DFT results

| compound | symmetry | method | remark | heat of formation [eV per atom] | expt. |
|---|---|---|---|---|---|
| tetragonal tribarium silicate | I4/mcm | DFT (r2SCAN) | - | -3.16 | - |
| tetragonal strontium zirconium trioxide | I4/mcm | vdW-DF-cx | doubtful: it includes the strain energy of another functional's geometry | -3.50 | SrZrO3 (Pnma): formation enthalpy = -1767.3 kJ/mol (298 K) |
| rhombohedral InLuO3 | R-3 | RPBE | - | -2.39 | - |
| 3R-indium(II) selenide | - | DFT (r2SCAN) | doubtful: it includes the strain energy of another functional's geometry | -0.68 | formation enthalpy = -118 kJ/mol, or -0.6115 eV/atom (rhombohedral, 298 K) |
| Hf3TiC2N2 | R3m | DFT (PBEsol) | - | -1.52 | - |
| α′-CoFe | - | WC | doubtful: it includes the strain energy of another functional's geometry | -0.05 | - |
| hexagonal HfN2V | P-6m2 | DFT (PBEsol) | - | -1.39 | - |
| tetragonal HfO6RuSr2 | I4/m | DFT (r2SCAN) | doubtful: it includes the strain energy of another functional's geometry | -2.90 | - |
| trigonal BaO3Sr2 | P-3m1 | DFT (PBEsol) | - | -2.69 | - |
| tetragonal ClFLi2 | P4/mmm | SevenNet-0 (machine-learned potential) | - | -2.25 | - |
| WMoB4 | P-6m2 | RPBE | doubtful: it includes the strain energy of another functional's geometry | -0.41 | - |
| orthorhombic HfS4Sn | Imma | DFT (r2SCAN) | - | -1.11 | - |
| orthorhombic NiPdSi2 | Pmn21 | DFT (r2SCAN) | - | -0.44 | - |
| rhombohedral cobalt metastannate | R-3 | revTPSS | doubtful: it includes the strain energy of another functional's geometry | -1.32 | - |
| tetragonal CrGa2Nb5 | P-4m2 | RPBE | doubtful: it includes the strain energy of another functional's geometry | -0.10 | - |
| monoclinic AlAs4Ga3 | Pm | DFT (PBEsol) | - | -0.33 | - |
| monoclinic tungsten sulfide selenide | C2/m | optB86b-vdW | doubtful: it includes the strain energy of another functional's geometry | -0.77 | - |
| orthorhombic NbO4Ti | Cmmm | DFT (PBEsol) | doubtful: it includes the strain energy of another functional's geometry | -2.93 | - |
| monoclinic Al3As3GaSb | Pm | PET-MAD-S 1.6 (machine-learned potential) | - | -0.47 | - |
| corundum-type In2O3 | R-3c | PW91 | doubtful: it includes the strain energy of another functional's geometry | -1.57 | formation enthalpy = -925.92 kJ/mol, or -1.9193 eV/atom (α, 298 K) |
| cubic AsBr3Ca3 | Pm-3m | DFT (PBEsol) | - | -1.90 | - |
| AgIn2 | P-3m1 | MACE-MPA-0 (machine-learned potential) | - | 0.01 | - |
| orthorhombic Hf2N6NbTaZr2 | Amm2 | DFT (r2SCAN) | - | -1.64 | - |
| AgCoAl | I4mm | MACE-MPA-0 (machine-learned potential) | - | -0.08 | - |
| Co2AgCu2 | C2/m | RPBE | doubtful: it includes the strain energy of another functional's geometry | 0.31 | - |
| γ-trisilicon tetranitride | - | PBE+D3(BJ) | doubtful: it includes the strain energy of another functional's geometry | -1.27 | formation enthalpy = -776 kJ/mol (powder, oxide melt drop solution calorimetry) |
| monoclinic NiS4Zn | P21/c | DFT (r2SCAN) | - | -0.40 | - |
| Cu3TaSe4 | P-43m | DFT (PBEsol) | - | -0.48 | - |
| monoclinic Hg3Mg3S2Se4 | Cm | DFT (r2SCAN) | doubtful: it includes the strain energy of another functional's geometry | -0.86 | - |
| tetragonal BC2Pd2 | I4/mmm | PET-OMat-S (machine-learned potential) | - | 0.74 | - |
| trigonal Cd2ClP | P3m1 | DFT (r2SCAN) | - | -0.48 | - |
| monoclinic HfO8SiTi2 | Pm | DFT (PBEsol) | - | -3.05 | - |